When TaMoWReSe8 in Pmm2, orthorhombic is calculated with rVV10, the mean atomic volume is 22 Å3/atom.
We ran SevenNet-0 (machine-learned potential) on PdNiCuSb in Pmmm and found that its mean atomic volume is 15 Å3/atom.
When W2Mo2STe7 in P3m1, trigonal is calculated with r2SCAN+rVV10, the mean atomic volume is 25 Å3/atom.
We ran LAK on CoPt2Pd2 in I4/mmm (at 15 GPa) and found that its mean atomic volume is 14 Å3/atom.
We ran rVV10 on C20H8Cl4N2 in P2_1/c, monoclinic (at 2 GPa) and found that its mean atomic volume is 11 Å3/atom. In the lab, C20H8Cl4N2 (P21/c) at ambient pressure shows a volume of 11.88 Å³/atom (150 K, diffraction).
When LaCuSe in P4/nmm, tetragonal is calculated with PET-MAD-S 1.6 (machine-learned potential), the mean atomic volume is 25 Å3/atom.
We ran GFN1-xTB (tight binding) on zirconium triselenide in Cmcm, orthorhombic (-2% biaxial strain in the (010) plane) (remark: doubtful: it relaxed to a cell whose proportions differ from the given one's by over 8%) and found that its mean atomic volume is 21 Å3/atom. Experiment gives unstrained ZrSe3 (P21/m) a volume of 23.74 Å³/atom (diffraction).
We ran r2SCAN meta-GGA on SrCa6 in R-3, rhombohedral and found that its mean atomic volume is 45 Å3/atom.
We ran r2SCAN meta-GGA on FeRuIr4 in P2/m, monoclinic (remark: doubtful) and found that its mean atomic volume is 14 Å3/atom.
When Ga4As3Sb in P-43m is calculated with HSE06 hybrid DFT, the mean atomic volume is 24 Å3/atom.
We ran MEAM (force field) on L12 FePt3 in Pm-3m, cubic (-0.8% uniaxial strain along [111]) (remark: not the ground state) and found that its mean atomic volume is 14 Å3/atom. As measured, unstrained FePt3 (Pm-3m) has a volume of 14.42 Å³/atom (diffraction).
We ran rev-vdW-DF2 on Li2MoTe4 in I-42m, tetragonal and found that its mean atomic volume is 32 Å3/atom.
We ran r2SCAN meta-GGA on La2AlGaO6 in R-3 and found that its mean atomic volume is 11 Å3/atom.
We ran r2SCAN meta-GGA on Na2BeGeAs2 in P3m1, trigonal and found that its mean atomic volume is 21 Å3/atom.
When Sn4S3Te in Amm2 (+1.6% biaxial strain in the (100) plane) is calculated with optB88-vdW, the mean atomic volume is 28 Å3/atom.
When BaPtSi3 in I4mm, tetragonal (-1.5% biaxial strain in the (001) plane) is calculated with PET-OMAD-S (machine-learned potential), the mean atomic volume is 19 Å3/atom.